{"compound": "α-titanium", "system": "shear strain of +1.8% between the [0001] and [11-20] directions", "method": "r²SCAN", "electronic DOS in a window of about ±0.2 eV centered on the Fermi energy [states/eV per atom]": 0.941, "⟨v_F⟩ [10⁵ m/s]": 3.063, "isotropically averaged Drude plasma energy [eV]": 3.892, "mean ρ_0 × λ over crystal directions [10⁻¹⁶ Ω m²]": 12.07, "strain energy [meV per atom]": 0.953, "stress in shear [GPa]": 0.963, "observed": "unstrained Ti (P63/mmc): plasma energy = 2.52 eV (Drude fit by eye to infrared optical constants)"}
{"compound": "Ni4CoMn", "space_group": "#25", "system": "at 10 gigapascals", "method": "rVV10", "net magnetization [Bohr magnetons per atom]": 1.02}
{"compound": "Mo3Nb3N4", "space_group": "#99", "method": "PET-OMat-S (machine-learned potential)", "modulus of rigidity (Hill average) [GPa]": 135.5, "Young's modulus E in the Hill approximation [GPa]": 352.2, "elastic modulus C11 [GPa]": 481.9, "elastic modulus C12 [GPa]": 279.6, "elastic modulus C13 [GPa]": 156.2, "elastic modulus C33 [GPa]": 497.8}
{"compound": "RbCsGeBr2Cl2", "space_group": "#107", "method": "DFT-LDA", "electron band mass [m₀]": 0.14}
{"compound": "CaAlSiN3 (CASN)", "space_group": "#4", "method": "r2SCAN+rVV10", "electron band mass [m₀]": 1.10}
{"compound": "TiCd2", "space_group": "P6/mmm", "method": "GGA-PBEsol", "remark": "without LO-TO splitting", "highest phonon wavenumber at q = 0 (without LO–TO splitting) [cm^-1]": 188}
{"compound": "gamma-Si3N4", "space_group": "Fd-3m", "method": "r²SCAN", "lattice parameter along the a axis [Å]": 7.731, "ρ [g/cc]": 4.033, "mean nearest-neighbour distance [Å]": 1.803, "minimum first-shell coordination distance d_min of N [Å]": 1.773, "distance from N to its farthest first-shell neighbor [Å]": 1.877, "observed": "a = 7.8 Å (γ, powder, X-ray diffraction), density = 4 g/cm³ (cubic spinel, X-ray density, X-ray diffraction)"}
{"compound": "AgSr2LiO4", "space_group": "#123", "method": "r²SCAN", "computed E_g (direct) [eV]": 1.080}
{"compound": "MgAs2", "space_group": "#98", "method": "SCAN", "ΔE_f [eV/atom]": -0.41}
{"compound": "LiZnH3", "space_group": "R-3c", "method": "r2SCAN+D3(BJ)", "electron band mass [m₀]": 0.42}
{"compound": "Hf2SiGeO8", "space_group": "#21", "method": "SevenNet-l3i5+D3(BJ) (machine-learned potential)", "modulus of rigidity (Hill average) [GPa]": 61.40, "Young's modulus E in the Hill approximation [GPa]": 167.1, "Poisson's ratio from the Hill-averaged bulk and shear moduli": 0.360, "speed of sound (longitudinal, polycrystalline) [km s⁻¹]": 6.422, "polycrystalline shear wave velocity [km s⁻¹]": 3.000, "elastic Debye temperature θ_D [K]": 440.7}
{"compound": "SrCsH2F", "space_group": "#123", "system": "biaxial ε_∥ = +3%, (001) plane", "method": "r2SCAN+D3(BJ)", "remark": "without LO-TO splitting", "highest phonon wavenumber at q = 0 (without LO–TO splitting) [cm^-1]": 949}
{"compound": "Pd2Sr2SbAs", "space_group": "#12", "method": "AM05", "remark": "doubtful: it includes the strain energy of another functional's geometry", "ΔE_f [eV/atom]": -0.89}
{"compound": "zincblende zinc selenide", "space_group": "#216", "system": "uniaxial strain ∥ [001]: +3%, transverse dimensions constant", "method": "Stillinger-Weber (force field)", "strain energy [meV per atom]": 6.008, "uniaxial stress (+ tensile, − compressive) [GPa]": 2.852}
{"compound": "ZrV3C4", "space_group": "Pm-3m", "system": "on the lattice of ZrTa3C4", "method": "WC", "computed bandgap [eV]": 0.00}
{"compound": "TlAgCs2F6", "space_group": "#225", "method": "r²SCAN", "lattice parameter along the a axis [Å]": 9.159, "ρ [g/cc]": 5.983, "mean nearest-neighbour distance [Å]": 2.416, "avg. distance from F to its 2 NNs [Å]": 2.290}